Formula	Symmetry	System	Method	Remark	Result	experiment
Ba2SrSn3O9 (barium strontium tin oxide)	P4/mmm	+3% biaxial strain in the (001) plane, other dimensions held	rigid-ion Morse (force field)	-	energy relative to the unstrained cell 25.58 meV/atom; mean in-plane stress, positive in tension 9.101 GPa	-
AlAs2Ga2InSb2	Pm	-	DFT-PBEsol	-	calculated band gap 0.00 eV	-
fluorite calcium fluoride	-	-	DFT (r2SCAN)	-	calculated smallest direct gap 8.011 eV	smallest direct gap = 12.1 eV (far-UV reflectance)
ZrWTe8 (zirconium tungsten telluride)	P422	+2% biaxial strain in the (110) plane	PET-MAD-S 1.6 (machine-learned potential)	-	volume 31.8 Å³ per atom	-
intermetallic Fe7Sn4	P-6m2	-	DFT-PBE	-	lattice constant a 4.370 Å; lattice constant c 10.41 Å; density 8.352 g/cm³; mean distance to the nearest neighbour 2.527 Å	-
IrCoSi4 (iridium cobalt silicide)	R-3m	at 1.5 GPa	CHGNet 0.3.0 (machine-learned potential)	-	volume 13.9 Å³ per atom	-
PbZrSe3 (lead zirconium selenide)	P4mm	on the lattice of PbZrS3	SCAN	-	calculated band gap 0.65 eV	-
InAl2Sb3 (indium aluminum antimonide)	P3m1	-	optB88-vdW	-	calculated smallest direct gap 0.386 eV	-
TaNbSb2 (tantalum niobium antimonide)	Imm2	-	PW91	-	formation energy 0.02 eV per atom	-
Hf4Ni7Ge6	Im-3m	+3% biaxial strain in the (001) plane	DFT (r2SCAN)	-	density 10.46 g/cm³; mean distance to the nearest neighbour 2.515 Å; shortest distance from Ni to its first shell of neighbours 2.415 Å; longest distance from Ni to its first shell of neighbours 2.547 Å; strain normal to the (001) plane -3.032 %	-
YGaAl2N4 (yttrium gallium aluminum nitride)	Pm	-	DFT-PBEsol	-	calculated smallest direct gap 2.671 eV	-
CaTi2Pb2	P4/nmm	at 4 GPa	DFT-PBEsol	-	volume 23.7 Å³ per atom	-
sodium bismuth titanate	R3	-	HSEsol	-	calculated band gap 3.86 eV	Bi0.5Na0.5TiO3 (rhombohedral perovskite, R3c): band gap = 3.3 eV
GeSi5N8	I-4	+2.25% biaxial strain in the (100) plane, other dimensions held	GFN1-xTB (tight binding)	-	energy relative to the unstrained cell 14.33 meV/atom; mean in-plane stress, positive in tension 9.139 GPa	-
MgZn2O3 (magnesium zinc oxide)	P3m1	-	hybrid DFT (HSE06)	-	calculated smallest direct gap 2.966 eV	MgZn2O3 (alloy, P63mc): band gap = 3.99 eV (film, optical transmission)
silver arsenide	Pmm2	-	DFT-PBEsol	without LO-TO splitting	highest zone-center phonon 166 cm⁻¹	-
CoMoGe2	P21	-1% uniaxial strain along [010]	DFT-PBEsol	-	volume 13.7 Å³ per atom	-
TiMnMoO7 (titanium manganese molybdenum oxide)	P-1	-	PBE+U	-	lattice constant a 5.577 Å; lattice constant b 6.686 Å; lattice constant c 8.014 Å	-
InGa3Se4 (indium gallium selenide)	P3m1	-0.75% uniaxial strain along [11-20]	PBE+D3(BJ)	-	lattice constant a 3.835 Å; lattice constant c 16.09 Å; density 5.209 g/cm³; mean distance to the nearest neighbour 2.514 Å; shortest distance from Se to its first shell of neighbours 2.493 Å; longest distance from Se to its first shell of neighbours 2.615 Å	-
CeCo3Ag2	P6/mmm	-	DFT-PBEsol	doubtful	volume 15.9 Å³ per atom	-
KBiO2 (potassium bismuth oxide)	P4mm	-	PBE+D3(BJ)	-	electron effective mass 0.34 electron masses	-
intermetallic YCr6Ga4Al2	Immm	-	DFT-PBE	-	largest spin moment on one atom 0.000 μB	-
B1 zirconium nitride	-	+3% biaxial strain in the (001) plane	DFT-PBE	-	lowest optical phonon at the zone centre (negative if imaginary) 398.4 cm⁻¹	-
anatase TiO2	I41/amd	-1% uniaxial strain along [110]	Buckingham (force field)	-	lowest optical phonon at the zone centre (negative if imaginary) 218.3 cm⁻¹	-
InGaP2 (indium gallium phosphide)	P3m1	-	DFT-PBEsol	-	lattice constant a 3.986 Å; lattice constant c 6.594 Å; density 4.511 g/cm³; mean distance to the nearest neighbour 2.405 Å; shortest distance from P to its first shell of neighbours 2.357 Å; longest distance from P to its first shell of neighbours 2.545 Å	-
zirconium disulfide	P21/c	-	DFT-PBEsol	-	volume 19.9 Å³ per atom	-
TiHf2NbO8	P2	-1.5% uniaxial strain along [010]	vdW-DF-cx	-	magnetic moment 0.06 μB per atom	-
SrCaSn2O6	I-42m	-	LAK	doubtful: it includes the strain energy of another functional's geometry	formation energy -2.55 eV per atom	-
yttrium tantalate	P-4m2	on the lattice of InTaO4	GW (G₀W₀@PBE)	-	calculated band gap 3.91 eV	unstrained YTaO4 (phase not stated): optical gap = 5.0 eV (luminescence excitation spectrum)
Zr2TiMoSi8 (zirconium titanium molybdenum silicide)	P2	-	DFT-PBE	-	volume 15.2 Å³ per atom	-
intermetallic Au7Pd3Sn2Bi3	P3m1	-	DFT (r2SCAN)	doubtful: it includes the strain energy of another functional's geometry	formation energy -0.05 eV per atom	-
LaScAl2O6 (lanthanum scandium aluminum oxide)	P4/mmm	at 15 GPa	PBE0	-	calculated smallest direct gap 4.920 eV	-